Computed values

r²SCAN+SOC run on C₁₂H₁₂O₆P₂Pb (C2/c) finished: r2SCAN gap with the coupling = 4.55 eV
r²SCAN+SOC run on monoclinic Li2ZrO3 (C2/c) finished: r2SCAN gap with the coupling = 4.47 eV [experiment: smallest direct gap = 5.5 eV (powder, UV-vis diffuse reflectance)]
r²SCAN+SOC run on TlCsGeOSe₂ (C2/m) finished: r2SCAN gap with the coupling = 2.31 eV
r²SCAN+SOC run on Ga₄Bi₂O₉ (Pbam) finished: r2SCAN gap with the coupling = 3.27 eV [experiment: band gap = 2.75 eV (powder)]
r²SCAN+SOC run on Al₂Ca₅P₆ (Pbam) finished: r2SCAN gap with the coupling = 0.81 eV
r²SCAN+SOC run on Sn₂K₂RbCl₇ (Imm2) finished: r2SCAN gap with the coupling = 2.48 eV
r²SCAN+SOC run on Cs₄As₂S₅ (Cm) finished: r2SCAN gap with the coupling = 2.40 eV
r²SCAN+SOC run on Ag₂LaCl₅ (C2/c) finished: r2SCAN gap with the coupling = 3.24 eV